- cubic ZrO: PET-OMat-S (machine-learned potential) volume 12.2 Å³/atom; vs measured: volume = 12.33 Å³/atom (diffraction)
- Ge2HfSnO6 in P4/m: GGA-PBEsol volume 12.5 Å³/atom
- FeCoNi in I4mm: GGA-PBE volume 11.2 Å³/atom
- Nb2TiSi6 in No. 21: PW91 volume 14.6 Å³/atom
- Co2MgO3 in No. 44: SevenNet-0 (machine-learned potential) (remark: not the ground state) volume 12.3 Å³/atom
- AlNbHfC in No. 187, P-6m2 configuration, 0% heteroatomic pairs: MACE-MPA-0 (machine-learned potential) volume 15.7 Å³/atom
- VTl3Se4 in No. 217: PET-OMat-S (machine-learned potential) volume 31.0 Å³/atom
- AlGaIn2O6 in No. 8: PET-OMAD-S+D3(BJ) (machine-learned potential) volume 11.4 Å³/atom
- Ge2STe in No. 8, -2.25% (100) biaxial strain: PW91 volume 24.2 Å³/atom
- Cu2K2SeTe in No. 99: r²SCAN volume 25.0 Å³/atom
- AlGaN2 in No. 156: PBE+D3(BJ) volume 11.1 Å³/atom
- Ti2ZrBa3O9 in No. 123, -1.5% (100) biaxial strain: GGA-PBEsol volume 13.0 Å³/atom